r²SCAN run on Ir2Si (Fm-3m), (110) facet, 11.9 Å film (remark: doubtful) finished: N(E) within ~0.2 eV of EF = 0.752 states/eV per atom
HSE run on Fe2Pd3Ni, (100) film, about 12 Å thick ({112} on the underlying tetragonal axes), with Ru for the outermost Fe finished: magnetic moment per atom = 1.41 Bohr magnetons per atom
BEEF-vdW run on MoSTe (P3m1), neutral H interstitial, 36-atom cell (remark: doubtful: the moment doesn't fit the electron count, so bands are partly filled on this k-mesh) finished: total spin moment per cell = 0.832 Bohr magnetons, maximum site-projected spin moment = 0.194 Bohr magnetons
HISS run on WFe4Zn (F-43m), neutral Fe monovacancy (V_Fe), 24-atom cell finished: N(E) within ~0.4 eV of EF = 0.238 states/eV per atom, spin polarization ratio near the Fermi energy = 22.53 %, total spin moment per cell = 36.01 Bohr magnetons, maximum site-projected spin moment = 3.175 Bohr magnetons
HSE run on KTlO2 (R-3m), (11-20) facet, 5.2 Å film finished: surface energy per unit area = 0.52 J/m2
HSE run on InGaAl2O6 (R-3), Ti substituting for In, 1 in 4 (remark: doubtful: it includes the strain energy of another functional's geometry) finished: ΔE_sub = -3.82 eV
r²SCAN run on Y2Cr2C3 (C2/m) finished: heat of formation = -0.40 eV atom⁻¹
DD-RSH-CAM run on 3R-AgAlO2 finished: calculated largest energy gap near the Fermi level = 3.567 eV, calculated energy separation between the highest filled and lowest empty states = 3.567 eV; vs observed: band gap 3.2 eV (3-layer polytype, powder, diffuse reflectance)
r²SCAN run on Y4ZnAl3 (P4/mmm), (110) facet, 5.0 Å film (remark: doubtful) finished: N(E) within ~0.2 eV of EF = 0.723 states/eV per atom
HSE run on TaPt8 (I4/mmm), (001) surface, 5.9 Å film finished: WF = 5.30 eV
r2SCAN+SOC run on RuPd5GeSi2 (Amm2), (110) surface, 5.2 Å film (remark: doubtful: it includes the strain energy of another functional's geometry) finished: surface energy per unit area = 1.59 J/m2
DFT-LDA run on Ti2Sn (I4/mmm), (001) facet, 4.5 Å film finished: N(E) within ~0.2 eV of EF = 1.915 states/eV per atom